Relaxed structures from a DFT study of N on O's site in YOF (R-3m)

They can include metastable forms and reference structures, such as a clean host or a free molecule. Learned potentials proposed many of the starting structures, and made any amorphous part.

A periodic cell (F44NO43Y44, charge +4, atomic moments summing to 0.8 μB), relaxed in r2SCAN with forces of up to 0.20 eV/Å left:
132
Lattice="-1.8981 -1.0959 12.5995 -11.3886 2.1917 -6.2998 3.7962 -10.9587 -6.2998" pbc="T T T"
O -7.228 -8.368 -9.66
O -7.673 -4.367 -8.621
Y -3.658 -8.951 -8.015
F -5.367 -7.542 -7.968
Y -5.812 -5.33 -8.013
Y -7.456 -8.995 -7.542
F -1.916 -9.952 -7
F -7.557 -6.627 -6.969
F -9.519 -3.288 -6.995
F -0.263 -8.62 -5.772
F -2.154 -5.661 -5.803
F -3.737 -8.572 -5.715
F -5.51 -5.572 -5.73
F -9.485 -5.486 -5.657
F -7.616 -2.193 -5.613
F -9.724 1.202 -5.515
F -7.561 -8.798 -5.406
Y 1.516 -9.673 -5.073
Y -0.096 -6.528 -4.587
Y -9.469 -3.325 -4.581
Y -5.684 -3.287 -4.555
Y -7.62 -0.045 -4.566
Y -1.99 -9.845 -4.535
Y -7.584 -6.565 -4.54
Y -3.81 -6.571 -4.441
O -5.683 -7.686 -3.973
O 1.765 -7.713 -4.048
O -7.544 -4.41 -4.035
O -3.803 -4.382 -3.978
O -9.521 -1.128 -4.004
O -5.721 -1.118 -4.016
O -1.917 -7.676 -3.939
N 2.872 -10.193 -3.443
O -1.942 -9.889 -2.258
O -7.597 -6.573 -2.293
O -0.021 -6.548 -2.287
O -9.463 -3.337 -2.298
O -5.682 -3.298 -2.264
O -1.93 -3.271 -2.3
O -7.594 -0.078 -2.308
O -11.372 0.044 -2.272
O -3.844 0.01 -2.328
O 2.233 -10.026 -2.248
O -5.723 -9.883 -2.24
O -3.798 -6.567 -2.232
Y -9.504 -7.645 -1.805
Y -0.054 -4.367 -1.757
Y -1.931 -1.111 -1.767
Y -5.691 -7.662 -1.737
Y -1.907 -7.673 -1.706
Y 1.849 -7.574 -1.743
Y -7.57 -4.404 -1.715
Y -3.797 -4.376 -1.696
Y -9.472 -1.193 -1.723
Y -5.68 -1.144 -1.728
F 0.142 -8.861 -0.835
F -3.819 -8.766 -0.656
F -7.582 -8.745 -0.724
F -9.521 -5.552 -0.659
F -5.711 -5.487 -0.65
F -1.911 -5.459 -0.675
F -7.598 -2.223 -0.652
F -0.034 -2.217 -0.686
F -3.737 -2.121 -0.615
F -9.37 1.025 -0.598
F -9.576 -7.864 0.644
F -1.85 -7.692 0.643
F -0.044 -10.956 0.672
F -5.694 -7.646 0.68
F -7.622 -4.439 0.729
F -0.009 -4.365 0.689
F -3.831 -4.346 0.711
F -9.526 -1.118 0.709
F -5.709 -1.112 0.74
F -1.708 -0.902 0.741
Y -7.502 -8.681 1.501
Y -0.002 -8.756 1.697
Y -3.834 -8.745 1.713
Y -9.557 -5.477 1.708
Y -1.892 -5.473 1.691
Y -0.01 -2.308 1.717
Y -11.427 -2.205 1.71
Y -7.628 -2.207 1.749
Y -5.704 -5.47 1.755
Y -3.835 -2.186 1.754
Y -9.505 1.053 1.852
O -1.964 -9.838 2.239
O 1.887 -9.855 2.261
O -5.806 -9.834 2.338
O -7.646 -6.658 2.336
O -3.789 -6.567 2.257
O 0.005 -6.566 2.257
O -9.521 -3.309 2.291
O -5.716 -3.312 2.341
O -1.914 -3.248 2.275
O -11.424 -0.02 2.316
O -7.62 0.014 2.304
O -3.813 0.102 2.285
O -0.03 -8.747 3.943
O -3.883 -8.724 4.044
O -1.886 -5.435 3.955
O -11.45 -2.209 3.975
O -7.636 -2.184 4.034
O -3.813 -2.171 4.019
O -5.727 -5.559 4.079
Y -1.952 -9.816 4.433
Y 0.001 -6.577 4.536
Y -3.721 -6.511 4.512
Y -5.729 -3.296 4.589
Y -1.911 -3.288 4.565
Y -9.556 -3.246 4.561
Y -11.45 -0.028 4.558
Y -7.636 -0.009 4.612
Y -3.902 -0.043 4.577
F -0.113 -10.899 5.392
F -1.892 -7.591 5.558
F -7.661 -4.383 5.605
F -3.783 -4.396 5.601
F -0.013 -4.384 5.579
F -5.721 -1.105 5.612
F -9.629 -1.084 5.667
F -1.871 -1.046 5.679
F -0.022 -6.583 6.989
F -5.724 -3.305 6.959
F -1.917 -3.261 6.967
F -7.679 -0.005 7.004
Y -3.856 -4.36 8.019
Y -5.744 -1.101 8.023
Y -1.959 -1.118 8.086
O -2 -5.486 8.527
O -3.844 -2.194 8.585
O -1.935 -1.091 10.325

A periodic cell (F22NO21Y22, charge +5), relaxed in HSE06 with forces of up to 0.10 eV/Å left:
66
Lattice="7.5924 -6.5752 0 -7.5924 -2.1917 6.2998 -1.8981 -7.6711 -6.2998" pbc="T T T"
F -0.162 -8.631 -5.428
Y 3.391 -12.931 -5.102
Y -1.792 -10.026 -4.588
Y 1.88 -9.702 -4.485
O 0.122 -10.985 -3.959
O 3.674 -11.041 -4.035
O 2 -14.152 -3.927
O 1.829 -7.545 -3.883
N -2.758 -6.808 -3.38
O -1.565 -7.108 -3.337
O -1.746 -9.752 -2.3
O 5.681 -9.845 -2.327
O -3.358 -6.842 -2.295
O 0.042 -13.167 -2.201
O -5.589 -9.868 -2.248
O 2.01 -9.795 -2.227
Y 5.791 -7.635 -1.762
Y 0.123 -11.003 -1.698
Y -3.699 -10.917 -1.714
Y 3.85 -10.821 -1.671
Y -5.704 -7.726 -1.722
Y -0.05 -4.228 -1.733
Y 2.14 -7.733 -1.621
F 0.332 -6.46 -1.618
Y -1.605 -7.911 -1.159
F 2.162 -12.149 -0.882
F -1.872 -12.008 -0.651
F -7.477 -8.774 -0.717
F -1.885 -5.547 -0.709
F 0.001 -2.225 -0.663
F -3.639 -8.7 -0.599
F 4 -8.693 -0.599
F -5.716 -12.081 -0.55
F 0.212 -8.865 -0.504
F 3.321 -4.768 0.257
F 0.183 -4.45 0.631
F -1.925 -14.387 0.667
F 0.122 -11.082 0.701
F -5.621 -7.62 0.651
F 2.044 -7.494 0.674
F -3.751 -4.315 0.678
F -3.811 -10.904 0.783
F -1.787 -7.692 0.945
F -1.541 -0.817 0.87
Y -7.409 -8.616 1.487
Y -1.893 -12.054 1.722
Y -3.755 -8.757 1.828
Y 3.9 -8.746 1.809
Y -5.638 -5.44 1.752
Y -1.846 -5.437 1.755
Y 0.114 -8.789 1.889
Y 1.888 -5.515 1.892
O -3.749 -6.529 2.234
O -1.821 -9.884 2.325
O 2.016 -9.839 2.346
O -1.784 -3.25 2.279
O -7.59 -6.65 2.353
O 0.036 -6.577 2.362
O -5.698 -5.508 4.021
O -1.856 -5.371 3.992
O 0.099 -8.777 4.082
O -3.77 -8.712 4.051
Y -3.725 -6.445 4.404
Y 0.024 -6.543 4.567
Y -5.615 -3.306 4.588
F -1.906 -7.587 5.383

A periodic cell (F22NO21Y22, charge +4, net moment 1 μB), relaxed in HSE06 with forces of up to 0.65 eV/Å left:
66
Lattice="7.5924 -6.5752 0 -7.5924 -2.1917 6.2998 -1.8981 -7.6711 -6.2998" pbc="T T T"
F -0.002 -8.811 -5.671
F 1.594 -11.853 -5.327
Y 2.082 -9.718 -4.666
Y 3.584 -13.032 -4.641
F -1.927 -7.412 -4.462
O 3.898 -10.921 -4.153
O -0.574 -10.049 -3.402
N -1.62 -9.636 -2.643
O 0.075 -13.02 -2.486
O 1.989 -9.925 -2.432
O 5.747 -9.821 -2.365
O -0.031 -6.604 -2.443
O -3.688 -6.54 -2.43
Y 0.06 -4.378 -1.889
Y -4.032 -10.973 -1.78
Y 3.908 -10.903 -1.833
Y -5.652 -7.673 -1.839
Y 1.925 -7.666 -1.824
O -1.838 -10.503 -1.655
Y -1.863 -7.453 -1.606
Y 0.339 -11.067 -1.538
F -3.73 -8.745 -0.908
F -0.035 -2.157 -0.869
F 0.043 -8.762 -0.769
F 3.792 -8.745 -0.79
F 1.898 -5.498 -0.778
F -5.701 -12.076 -0.721
F 2.075 -12.125 -0.707
F -7.706 -8.655 -0.692
F -1.75 -5.369 -0.694
F -1.695 -12.903 -0.212
F 5.647 -7.529 0.535
F -3.739 -10.924 0.557
F -5.614 -7.707 0.582
F 1.902 -7.68 0.609
F -1.908 -7.6 0.599
F -3.735 -4.336 0.621
F 0.051 -10.96 0.655
F 0.256 -4.178 0.755
Y -0.211 -2.08 1.288
Y 3.745 -8.775 1.644
Y -7.387 -8.728 1.617
Y 1.866 -5.647 1.597
Y -1.832 -11.948 1.722
Y -0.003 -8.758 1.661
Y -3.732 -8.687 1.663
Y -5.637 -5.455 1.701
Y -1.898 -5.392 1.705
O -5.6 -9.819 2.227
O -1.891 -9.799 2.205
O 1.883 -9.849 2.217
O -7.553 -6.606 2.185
O -0.025 -6.558 2.16
O 3.79 -6.599 2.21
O -3.756 -6.522 2.234
O -1.873 -3.148 2.227
O -3.774 -8.705 3.936
O -0.033 -8.714 3.924
O -5.678 -5.454 3.929
O -1.895 -5.399 3.915
O -3.898 -2.159 3.947
Y -1.926 -9.806 4.437
Y 0.001 -6.543 4.382
Y -3.793 -6.54 4.455
Y -5.757 -3.254 4.461
F -1.881 -7.411 5.687

A periodic cell (F22NO21Y22, charge +3, net moment 2 μB), relaxed in HSE06 with forces of up to 0.96 eV/Å left:
66
Lattice="7.5924 -6.5752 0 -7.5924 -2.1917 6.2998 -1.8981 -7.6711 -6.2998" pbc="T T T"
F -0.049 -8.642 -5.576
Y 3.641 -13.065 -4.646
Y -1.896 -10.004 -4.56
Y 1.867 -9.797 -4.529
O 3.745 -10.975 -4.039
O 0.01 -10.932 -3.986
N -1.755 -7.563 -3.868
O 1.837 -7.551 -3.883
O -0.915 -7.024 -3.088
O -0.02 -13.111 -2.31
O 1.949 -9.875 -2.273
O 5.677 -9.867 -2.302
O -5.646 -9.839 -2.313
O -1.934 -9.812 -2.285
O -3.742 -6.654 -2.329
Y 3.826 -11.013 -1.762
Y -5.697 -7.633 -1.825
Y -3.816 -10.993 -1.72
Y 0.016 -10.951 -1.732
Y 5.76 -7.647 -1.715
Y 0.002 -4.187 -1.725
Y 2.09 -7.788 -1.628
Y -2.134 -7.83 -1.335
F 1.481 -5.714 -1.054
F -7.517 -8.704 -0.797
F -0.003 -8.521 -0.782
F -1.669 -5.633 -0.778
F -1.913 -12.047 -0.655
F 1.914 -12.047 -0.736
F 0.004 -2.181 -0.669
F -5.689 -12.01 -0.628
F -3.878 -8.855 -0.574
F 3.894 -8.775 -0.631
F -5.57 -7.578 0.616
F -3.706 -4.457 0.625
F 3.638 -4.449 0.597
F -1.829 -14.323 0.725
F 0.022 -10.896 0.662
F 1.947 -7.651 0.696
F 0.05 -4.364 0.686
F -3.813 -10.938 0.809
F -1.937 -7.719 0.831
F 5.851 -7.589 0.834
Y -7.314 -8.577 1.375
Y -1.905 -12.046 1.746
Y -5.631 -5.426 1.742
Y 0.05 -8.77 1.793
Y 3.847 -8.76 1.755
Y -1.903 -5.494 1.776
Y 1.852 -5.486 1.771
Y -3.763 -8.789 1.876
O -1.853 -9.877 2.346
O 1.963 -9.846 2.286
O -7.514 -6.607 2.33
O -3.802 -6.581 2.333
O -0.011 -6.577 2.307
O 3.774 -6.54 2.268
O -1.873 -3.329 2.303
O 0.05 -8.755 4.025
O -1.916 -5.482 4.018
O -5.671 -5.419 4.031
O -3.735 -8.775 4.093
Y -5.634 -3.256 4.545
Y -0.018 -6.555 4.552
Y -3.793 -6.548 4.553
F -1.883 -7.638 5.641

A periodic cell (F22NO21Y22, charge +2, net moment 1 μB), relaxed in HSE06 with forces of up to 0.53 eV/Å left:
66
Lattice="7.5924 -6.5752 0 -7.5924 -2.1917 6.2998 -1.8981 -7.6711 -6.2998" pbc="T T T"
F -0.232 -8.635 -5.402
Y 3.617 -13.045 -4.857
Y -1.934 -9.951 -4.552
Y 1.857 -9.818 -4.553
O 1.908 -14.179 -3.969
O -0.017 -10.981 -4.026
O 3.741 -10.963 -4.003
O 1.905 -7.637 -4.021
N -2.254 -7.478 -3.71
O -3.169 -6.907 -2.841
O -0.029 -13.173 -2.279
O -5.704 -9.886 -2.311
O -1.853 -9.888 -2.278
O 1.889 -9.828 -2.293
O 5.71 -9.848 -2.316
O 0.018 -6.61 -2.282
Y 0.026 -11.003 -1.768
Y 5.725 -7.668 -1.78
Y -3.808 -10.956 -1.73
Y 3.827 -10.799 -1.748
Y -5.818 -7.781 -1.731
Y 1.942 -7.643 -1.744
Y -0.007 -4.385 -1.742
Y -1.682 -7.801 -1.486
F 2.276 -12.27 -1.042
F -1.922 -12.066 -0.679
F -7.577 -8.8 -0.692
F 3.822 -8.748 -0.719
F -3.801 -8.615 -0.737
F -2.028 -5.545 -0.733
F 1.875 -5.484 -0.702
F 0.021 -2.213 -0.679
F -5.802 -11.97 -0.626
F 0.091 -8.826 -0.597
F 0.149 -11.105 0.569
F 3.716 -4.333 0.599
F -1.909 -14.295 0.671
F -3.808 -10.919 0.661
F 1.944 -7.651 0.712
F -5.756 -7.635 0.683
F 5.708 -7.636 0.66
F -0.064 -4.396 0.678
F -3.846 -4.337 0.674
F -1.859 -7.687 0.763
Y -1.892 -12.069 1.71
Y -3.779 -8.773 1.733
Y 3.793 -8.757 1.746
Y -1.933 -5.469 1.749
Y 1.862 -5.49 1.736
Y 0.037 -8.761 1.784
Y -7.537 -8.698 1.761
Y -5.687 -5.472 1.755
O -1.849 -9.898 2.249
O 1.895 -9.859 2.317
O -7.607 -6.574 2.314
O -3.808 -6.577 2.266
O -0.019 -6.56 2.302
O -1.91 -3.278 2.299
O -3.775 -8.769 3.969
O 0 -8.754 4.017
O -5.713 -5.487 3.98
O -1.949 -5.442 4.007
Y -3.837 -6.566 4.505
Y -0.034 -6.553 4.543
Y -5.72 -3.305 4.557
F -1.938 -7.643 5.51

A periodic cell (F22NO21Y22, charge +1), relaxed in HSE06 with forces of up to 0.21 eV/Å left:
66
Lattice="7.5924 -6.5752 0 -7.5924 -2.1917 6.2998 -1.8981 -7.6711 -6.2998" pbc="T T T"
F -0.203 -8.641 -5.461
Y 3.684 -13.089 -4.818
Y 1.852 -9.824 -4.555
Y -1.973 -9.826 -4.488
O -0.028 -10.947 -4.02
O 3.758 -10.948 -4.028
O 1.879 -7.652 -4.004
N -2.178 -7.509 -3.765
O -3.223 -6.864 -2.781
O -0.01 -13.16 -2.291
O -5.705 -9.889 -2.319
O 1.902 -9.86 -2.298
O 5.712 -9.854 -2.32
O -1.862 -9.913 -2.234
O 0.051 -6.585 -2.221
Y 0.026 -10.997 -1.767
Y 3.851 -10.875 -1.796
Y -5.77 -7.772 -1.76
Y 5.714 -7.678 -1.786
Y -3.808 -10.96 -1.726
Y 1.945 -7.666 -1.74
Y 0.003 -4.375 -1.715
Y -1.714 -7.78 -1.539
F 2.256 -12.264 -0.993
F -1.922 -12.065 -0.68
F -7.571 -8.785 -0.729
F 3.807 -8.79 -0.739
F -3.814 -8.649 -0.711
F -2.004 -5.518 -0.697
F 1.915 -5.472 -0.685
F 0.009 -2.194 -0.689
F -5.787 -11.982 -0.642
F 0.083 -8.835 -0.612
F -1.895 -14.25 0.622
F 0.14 -11.109 0.578
F 5.653 -7.661 0.61
F 3.743 -4.331 0.622
F -3.819 -10.917 0.662
F 1.932 -7.659 0.699
F -5.754 -7.639 0.694
F -3.844 -4.35 0.692
F -0.053 -4.393 0.675
F -1.87 -7.681 0.754
Y -1.891 -12.068 1.705
Y -3.814 -8.77 1.729
Y 3.78 -8.765 1.732
Y -1.919 -5.457 1.743
Y 1.868 -5.458 1.728
Y 0.024 -8.756 1.769
Y -7.645 -8.718 1.827
Y -5.691 -5.492 1.758
O -1.861 -9.895 2.242
O 1.881 -9.863 2.312
O -7.614 -6.574 2.331
O -3.801 -6.578 2.277
O -0.008 -6.557 2.294
O 3.789 -6.526 2.307
O -1.914 -3.266 2.304
O -3.779 -8.773 3.972
O -0.008 -8.754 4.004
O -5.703 -5.486 3.988
O -1.934 -5.446 4.004
Y -3.822 -6.569 4.518
Y -0.011 -6.554 4.539
Y -5.723 -3.294 4.56
F -1.924 -7.648 5.512

A periodic cell (F22NO21Y22, net moment 1 μB), relaxed in HSE06 with forces of up to 0.16 eV/Å left:
66
Lattice="7.5924 -6.5752 0 -7.5924 -2.1917 6.2998 -1.8981 -7.6711 -6.2998" pbc="T T T"
F 0.047 -8.789 -5.653
Y -1.899 -9.919 -4.605
Y 1.895 -9.861 -4.567
Y 3.736 -13.136 -4.543
O -0.002 -10.973 -4.012
O 3.792 -10.949 -4.002
N -1.899 -7.693 -4.035
O 1.914 -7.667 -3.998
O -0.006 -13.146 -2.293
O -5.686 -9.858 -2.301
O 1.882 -9.859 -2.309
O 5.696 -9.863 -2.3
O -1.898 -9.804 -2.336
O -3.821 -6.561 -2.278
O 0.019 -6.561 -2.28
Y -3.785 -10.943 -1.754
Y -0.011 -10.942 -1.755
Y 3.783 -10.946 -1.745
Y -5.703 -7.665 -1.733
Y 1.905 -7.668 -1.735
Y 5.692 -7.669 -1.744
Y -1.9 -7.629 -1.704
Y 0.01 -4.376 -1.75
F -5.663 -12.055 -0.713
F -1.9 -12.036 -0.696
F 1.878 -12.033 -0.687
F -7.582 -8.761 -0.686
F -3.788 -8.767 -0.685
F -0.003 -8.762 -0.683
F 3.772 -8.78 -0.706
F -1.907 -5.475 -0.695
F 1.916 -5.476 -0.689
F 0.003 -2.196 -0.69
F 5.646 -7.694 0.647
F -1.896 -14.282 0.705
F -3.795 -10.956 0.69
F -0.006 -10.954 0.692
F -5.669 -7.658 0.681
F -1.896 -7.663 0.69
F 1.899 -7.672 0.688
F -3.796 -4.386 0.687
F -0.003 -4.416 0.668
F 3.781 -4.371 0.686
Y -1.898 -12.056 1.743
Y -3.786 -8.768 1.745
Y 0.005 -8.773 1.747
Y 3.798 -8.769 1.738
Y -5.688 -5.471 1.738
Y 1.89 -5.487 1.744
Y -7.535 -8.753 1.756
Y -1.899 -5.487 1.751
O -1.895 -9.861 2.295
O 1.902 -9.86 2.294
O -7.583 -6.566 2.294
O -3.793 -6.574 2.3
O 0 -6.583 2.301
O 3.78 -6.577 2.302
O -1.903 -3.302 2.289
O -3.789 -8.766 4.003
O 0.004 -8.77 4.01
O -5.69 -5.473 4.002
O -1.888 -5.478 4.001
Y -3.791 -6.57 4.558
Y 0 -6.576 4.562
Y -5.681 -3.283 4.556
F -1.902 -7.664 5.614

A periodic cell (F22NO21Y22, charge -1), relaxed in HSE06:
66
Lattice="7.5924 -6.5752 0 -7.5924 -2.1917 6.2998 -1.8981 -7.6711 -6.2998" pbc="T T T"
F 0.069 -8.804 -5.666
Y 1.9 -9.868 -4.558
Y 3.839 -13.176 -4.544
Y -1.896 -9.812 -4.548
O 0.01 -10.959 -4.001
O 3.806 -10.948 -3.999
N -1.898 -7.671 -4.005
O 1.908 -7.678 -4.002
O -0.001 -13.148 -2.293
O -5.699 -9.865 -2.299
O -1.899 -9.905 -2.271
O 1.894 -9.865 -2.302
O 5.695 -9.858 -2.289
O -3.842 -6.549 -2.262
O 0.044 -6.547 -2.26
Y -3.788 -10.958 -1.752
Y -1.899 -7.669 -1.806
Y 1.896 -7.67 -1.751
Y -0.006 -10.953 -1.748
Y 3.79 -10.959 -1.746
Y -5.693 -7.668 -1.742
Y 5.692 -7.673 -1.742
Y 0.003 -4.384 -1.738
F -5.659 -12.065 -0.716
F -1.9 -12.051 -0.691
F 1.873 -12.034 -0.67
F -7.593 -8.772 -0.695
F -3.803 -8.774 -0.695
F 0.007 -8.767 -0.691
F 3.769 -8.777 -0.706
F -1.905 -5.471 -0.687
F 1.927 -5.473 -0.681
F 0.001 -2.181 -0.694
F -1.892 -14.185 0.644
F 5.627 -7.702 0.637
F -3.791 -10.954 0.683
F -0.012 -10.949 0.692
F -5.675 -7.654 0.678
F -1.899 -7.671 0.72
F 1.896 -7.67 0.684
F -3.802 -4.383 0.688
F 0.007 -4.404 0.672
F 3.785 -4.367 0.674
Y -1.899 -12.058 1.746
Y -3.802 -8.763 1.737
Y -0.007 -8.762 1.737
Y 3.796 -8.763 1.743
Y -5.701 -5.484 1.745
Y -1.888 -5.475 1.733
Y 1.91 -5.468 1.743
Y -7.636 -8.791 1.757
O -1.902 -9.862 2.297
O 1.89 -9.864 2.29
O -7.596 -6.559 2.302
O -3.796 -6.567 2.298
O 0.011 -6.573 2.293
O 3.788 -6.583 2.299
O -1.91 -3.289 2.293
O -3.792 -8.761 4
O -0.002 -8.765 3.997
O -5.689 -5.477 4.009
O -1.885 -5.486 3.992
Y -3.787 -6.572 4.558
Y 0.004 -6.572 4.559
Y -5.692 -3.283 4.558
F -1.893 -7.668 5.604

A periodic cell (F22NO21Y22, charge +3), relaxed in HSE06 with forces of up to 0.41 eV/Å left:
66
Lattice="7.5924 -6.5752 0 -7.5924 -2.1917 6.2998 -1.8981 -7.6711 -6.2998" pbc="T T T"
F -0.248 -8.578 -5.415
Y 3.603 -13.018 -4.822
Y -1.897 -9.927 -4.468
Y 1.859 -9.762 -4.504
O 3.73 -10.945 -4.082
O 0.047 -10.931 -3.972
O 1.816 -7.569 -3.857
N -2.464 -7.355 -3.39
O -1.221 -6.745 -3.075
O -3.506 -6.686 -2.501
O 0.02 -13.152 -2.283
O -5.64 -9.858 -2.295
O 5.676 -9.842 -2.321
O -1.822 -9.928 -2.201
O 1.995 -9.89 -2.249
Y 3.89 -10.97 -1.781
Y -5.675 -7.708 -1.798
Y -3.789 -10.979 -1.688
Y 0.091 -11.01 -1.722
Y 5.775 -7.638 -1.739
Y -0.021 -4.194 -1.733
Y 2.136 -7.79 -1.628
Y -1.876 -7.908 -1.33
F 1.316 -5.816 -1.116
F 2.118 -12.171 -0.841
F -7.493 -8.74 -0.737
F 0.125 -8.6 -0.71
F -1.753 -5.566 -0.668
F 0.022 -2.179 -0.704
F -1.89 -12.104 -0.612
F -5.748 -11.971 -0.569
F 3.928 -8.762 -0.65
F -3.811 -8.744 -0.643
F 3.554 -4.5 0.494
F 0.119 -10.926 0.62
F -1.872 -14.382 0.693
F -5.621 -7.625 0.675
F 2.004 -7.617 0.714
F 5.849 -7.579 0.743
F -3.732 -4.376 0.651
F 0.076 -4.31 0.719
F -3.818 -10.877 0.759
F -1.883 -7.715 0.864
Y -7.443 -8.59 1.508
Y -1.891 -12.035 1.727
Y -5.626 -5.428 1.745
Y -3.776 -8.761 1.836
Y 0.072 -8.758 1.805
Y 3.86 -8.753 1.762
Y -1.879 -5.451 1.755
Y 1.867 -5.475 1.792
O -1.832 -9.88 2.313
O 1.966 -9.837 2.313
O -3.775 -6.556 2.294
O 0.006 -6.554 2.314
O -7.527 -6.531 2.314
O 3.817 -6.522 2.303
O -1.856 -3.278 2.331
O 0.059 -8.739 4.026
O -5.663 -5.442 4.025
O -1.908 -5.441 4.023
O -3.732 -8.753 4.057
Y -3.778 -6.523 4.5
Y 0.003 -6.547 4.552
Y -5.649 -3.266 4.556
F -1.899 -7.614 5.545

A periodic cell (F22NO21Y22, charge +5), relaxed in DD-RSH-CAM with forces of up to 0.23 eV/Å left:
66
Lattice="7.5924 -6.5752 0 -7.5924 -2.1917 6.2998 -1.8981 -7.6711 -6.2998" pbc="T T T"
F -0.168 -8.629 -5.415
Y 3.4 -12.938 -5.098
Y -1.791 -10.035 -4.593
Y 1.881 -9.7 -4.483
O 0.12 -10.986 -3.957
O 3.671 -11.039 -4.04
O 1.998 -14.152 -3.924
O 1.833 -7.541 -3.889
N -2.743 -6.813 -3.371
O -1.566 -7.101 -3.331
O -5.588 -9.867 -2.251
O -1.748 -9.76 -2.293
O 5.679 -9.844 -2.327
O -3.338 -6.839 -2.307
O 0.037 -13.169 -2.203
O 2.007 -9.788 -2.227
Y 5.792 -7.635 -1.766
Y 0.121 -11.004 -1.7
Y -3.699 -10.919 -1.719
Y 3.844 -10.811 -1.667
Y -5.713 -7.726 -1.722
Y -0.056 -4.227 -1.734
Y 2.137 -7.731 -1.623
F 0.331 -6.461 -1.615
Y -1.607 -7.914 -1.155
F 2.169 -12.153 -0.911
F -7.47 -8.778 -0.715
F -1.878 -5.543 -0.702
F -0.002 -2.23 -0.666
F -5.724 -12.074 -0.551
F -1.878 -12.012 -0.646
F -3.631 -8.698 -0.595
F 3.991 -8.695 -0.606
F 0.203 -8.861 -0.499
F 3.349 -4.768 0.267
F -5.631 -7.615 0.646
F 0.183 -4.44 0.637
F -1.921 -14.392 0.661
F 0.131 -11.091 0.693
F 2.048 -7.49 0.669
F -3.759 -4.314 0.674
F -3.809 -10.901 0.79
F -1.786 -7.691 0.943
F -1.541 -0.818 0.873
Y -7.408 -8.616 1.481
Y -1.894 -12.052 1.723
Y -3.754 -8.754 1.827
Y 3.896 -8.752 1.812
Y -5.64 -5.442 1.761
Y -1.849 -5.441 1.756
Y 0.109 -8.784 1.889
Y 1.892 -5.515 1.893
O -3.75 -6.528 2.239
O -1.82 -9.883 2.324
O 2.01 -9.839 2.347
O -1.784 -3.254 2.277
O -7.592 -6.651 2.355
O 0.037 -6.573 2.362
O -3.768 -8.716 4.048
O -5.697 -5.508 4.023
O -1.858 -5.373 3.993
O 0.097 -8.776 4.079
Y -3.723 -6.447 4.407
Y 0.02 -6.545 4.566
Y -5.616 -3.304 4.584
F -1.907 -7.587 5.389

A periodic cell (F22NO21Y22, charge +4, net moment 1 μB), relaxed in DD-RSH-CAM with forces of up to 0.13 eV/Å left:
66
Lattice="7.5924 -6.5752 0 -7.5924 -2.1917 6.2998 -1.8981 -7.6711 -6.2998" pbc="T T T"
F -0.002 -8.81 -5.67
F 1.594 -11.85 -5.279
Y 2.093 -9.718 -4.667
Y 3.585 -13.032 -4.641
F -1.929 -7.406 -4.482
O 3.902 -10.914 -4.15
O -0.606 -10.051 -3.389
N -1.614 -9.633 -2.631
O 0.077 -13.028 -2.485
O 1.991 -9.924 -2.431
O 5.751 -9.822 -2.364
O -0.031 -6.602 -2.444
O -3.689 -6.534 -2.429
Y 0.063 -4.381 -1.894
Y -4.03 -10.973 -1.779
Y 3.908 -10.903 -1.833
Y -5.651 -7.672 -1.836
Y 1.928 -7.665 -1.824
O -1.84 -10.491 -1.677
Y -1.866 -7.452 -1.597
Y 0.338 -11.064 -1.545
F -3.731 -8.742 -0.92
F -0.031 -2.159 -0.87
F 0.049 -8.757 -0.761
F 3.791 -8.744 -0.795
F 1.909 -5.499 -0.779
F -5.69 -12.083 -0.718
F 2.063 -12.123 -0.705
F -7.711 -8.653 -0.689
F -1.749 -5.378 -0.697
F -1.72 -12.901 -0.216
F 5.657 -7.531 0.526
F 0.052 -10.964 0.646
F -3.75 -10.919 0.559
F -5.614 -7.719 0.583
F 1.907 -7.675 0.613
F -1.912 -7.6 0.601
F -3.737 -4.337 0.624
F 0.263 -4.175 0.762
Y -0.208 -2.078 1.285
Y 3.745 -8.776 1.645
Y -7.387 -8.733 1.615
Y 1.871 -5.651 1.597
Y -1.827 -11.945 1.724
Y -0.001 -8.759 1.66
Y -3.733 -8.688 1.666
Y -5.638 -5.456 1.697
Y -1.899 -5.39 1.703
O -5.602 -9.818 2.231
O -1.887 -9.799 2.205
O 1.88 -9.85 2.217
O -7.552 -6.607 2.185
O -0.023 -6.56 2.163
O 3.797 -6.604 2.213
O -3.757 -6.523 2.23
O -1.878 -3.148 2.223
O -3.768 -8.705 3.931
O -0.033 -8.715 3.924
O -5.676 -5.456 3.925
O -1.895 -5.4 3.906
O -3.899 -2.165 3.952
Y -1.924 -9.811 4.435
Y -3.789 -6.539 4.443
Y 0 -6.545 4.379
Y -5.758 -3.258 4.459
F -1.896 -7.397 5.693
